* copper indium sulfide (010) surface (Pnma, orthorhombic), 9.5 Å slab: hybrid DFT (HSE06) E_surf 0.37 J/m2
* Ge2HfZr (010) surface (Pmc2_1, orthorhombic), 10.7 Å slab: DFT-PBEsol electronic density of states near the Fermi level (within about 0.2 eV) 0.758 states/eV per atom
* La4PSe3 (I4/mmm, tetragonal): hybrid DFT (HSE06) compression modulus 75 GPa
* CaNbRu3Ta (I4/mmm, tetragonal): mBEEF electronic density of states near the Fermi level (within about 0.4 eV) 0.559 states/eV per atom, energy of mixing ΔE_mix (reference states: CaNb2Ru3 and CaTa2Ru3, both in space group P4/mmm) 0.016 meV atom⁻¹
* TiAl2 (I41/amd), (001) surface, 6.0 Å film: r2SCAN+rVV10 electronic density of states near the Fermi level (within about 0.2 eV) 0.390 states/eV per atom
* BaBi5 (100) surface (Immm, orthorhombic), 7.6 Å slab: hybrid DFT (HSE06) (remark: doubtful: the cell's symmetry or starting geometry may have kept it from a lower structure) workfunction 3.91 eV
* CaPt2Y (110) surface (Fm-3m, cubic), 7.3 Å slab: HSEsol workfunction 3.26 eV
* spinel mercury chromite: DFT (r2SCAN) maximum site-projected spin moment 2.919 Bohr magnetons [lab value: ordered moment 1.74 μB (for Cr, assuming a single magnetic phase, at a low temperature, by neutron diffraction, on a polycrystal)]